DFT results

ordered Cd₀.₅Zn₀.₅Se₀.₂₅Te₀.₇₅ [R3m, #160] was studied in PBE0, where its calculated direct band gap equals 1.907 eV.

The (0001) face of β-silicon nitride [P6₃/m, #176] (5.8 Å thick) was studied in PW91 (remark: doubtful: it includes the strain energy of another functional's geometry), where its γ_surf equals 2.61 J m⁻². When Si3N4 (phase not stated) is measured, the mean surface energy is 1.8 J/m² (powder, clean, not oxidised).

Within PET-OMat-S (machine-learned potential), Si substituting for Ga (site 3 of 5) in Ga5AlAs6 [P3m1] (1 in 20) is found to have an energy of substitution of 0.92 eV.

Within PBE, ordered CoAl₀.₇₅Ga₀.₂₅ [Im3̄m, #229] is found to have an average volume per atom of 11.7 Å³ per atom.

Within MACE-MPA-0 (machine-learned potential), otavite (cadmium carbonate) is found to have an average volume per atom of 12.0 Å³ per atom. As measured, it has a volume of 11.39 Å³/atom (diffraction).

A (110) surface slab of rhodium aluminide (RhAl) (ca. 8 Å thick, outermost aluminum exchanged for iron) was studied in LDA, where its workfunction equals 4.87 eV.

ordered Hf₀.₂₅Ti₀.₇₅N [C2/m, #12] was studied in PBEsol, where its length of lattice vector a equals 10.03 angstrom, its lattice parameter b equals 3.035 angstrom, its c-axis lattice parameter equals 5.270 angstrom, its calculated density equals 7.946 g/cm³, its average nearest-neighbor distance equals 2.100 angstrom and its β (conventional cell) equals 99.92 degrees.

Within PBE+D3(BJ), YMoSe₃ [P3m1, #156] is found to have a length of lattice vector a of 3.942 angstrom, a c-axis lattice parameter of 9.510 angstrom, a calculated density of 5.472 g/cm³, an average nearest-neighbor distance of 2.553 angstrom and a mean spacing of neighbouring layers of 9.510 angstrom.

The (11-20) surface of wurtzite AlAs [P63mc] (10.0 Å film) was studied in HSE06@PBE, where its IP equals 5.85 eV. Experiment gives AlAs (F-43m) an ionisation energy of 6 eV.

CrSn₂ [P6₂22, #180] was studied in PET-OMat-S (machine-learned potential) (remark: without LO-TO splitting), where its highest phonon wavenumber at q = 0 (without LO–TO splitting) equals 194 cm^-1.

P substituting for C in 3C-SiC [F-43m] (6.25% P) was studied in HSE06, where its calculated widest band gap in the vicinity of the Fermi level equals 1.494 eV and its calculated highest occupied to lowest unoccupied eigenvalue gap equals 0.000 eV. When undoped SiC (3C, F-43m) is measured, the band gap is 2.3 eV (indirect).

A substitutional Si impurity at the Al site (site 1 of 2) in ordered Ga₀.₆Al₀.₄N [Cm, #8] (sublattice concentration 1/6) was studied in PBE, where its calculated widest band gap in the vicinity of the Fermi level equals 2.590 eV and its calculated highest occupied to lowest unoccupied eigenvalue gap equals 0.000 eV. Measurements on Ga0.6Al0.4N (alloy, wurtzite, P63mc) find a band gap of 4.22 eV (film, 295 K, optical transmission).

Within PBE, ordered CdSe₀.₅Te₀.₅ [R3m, #160] is found to have a length of lattice vector a of 4.532 angstrom and a c-axis lattice parameter of 22.20 angstrom.

Mg substituting for In in TlInBi2 [Pmma] (25% Mg) was studied in r2SCAN, where its electronic DOS in a window of about ±0.4 eV centered on the Fermi energy equals 0.462 states/eV per atom.

Within PBEsol, a neutral N self-interstitial in YSc₂Al₃N₆ [C2, #5] (36-atom simulation cell, with respect to the elemental phases) is found to have a formation enthalpy of 1.71 eV.

A two-dimensional crystal of TaSSe was studied in PBEsol, where its calculated highest occupied to lowest unoccupied eigenvalue gap equals 0.000 eV.

Within SCAN, a two-dimensional crystal of SnPS₃ [R3̄, #148] (layer number N = 1) (remark: doubtful: it includes the strain energy of another functional's geometry) is found to have a ΔEf of -0.35 eV per atom.

Within PBE, Ag2CuSn [Pmmn] is found to have an average volume per atom of 17.9 Å³ per atom.

A two-dimensional crystal of CdCl2-type cadmium(II) bromide (number of layers: 2) was studied in PBE+D3(BJ), where its IP equals 7.18 eV.

Within MACE-MPA-0 (machine-learned potential), a substitutional Au impurity at the Ni site in PtNiCuAl₃ [R3m, #160] (sublattice concentration 1/4) is found to have an energy of substitution of -0.25 eV.

Within PBE, a two-dimensional crystal of ordered Mg₀.₅Zn₀.₅Cl₂ is found to have a frequency of the highest optical mode at Γ in the computed cell of 340.3 cm^-1.

Within PBE, InSc₂GaAl₂N₆ [Cm, #8] is found to have a calculated density of 4.419 g/cm³, an average nearest-neighbor distance of 1.974 angstrom, a length of lattice vector a of 12.07 angstrom, a lattice parameter b of 3.343 angstrom, a c-axis lattice parameter of 7.888 angstrom and a β (conventional cell) of 103.1 degrees.

A neutral Se vacancy (site 2 of 2) in ordered PbS₀.₄Se₀.₆ [C2/m, #12] (30-atom simulation cell, with respect to the elemental phases) was studied in PBEsol (remark: doubtful), where its formation enthalpy equals 1.84 eV.

The (11-20) surface of YAlO3 [R-3c] (10.5 Å film) was studied in HSE06, where its calculated direct band gap equals 5.665 eV.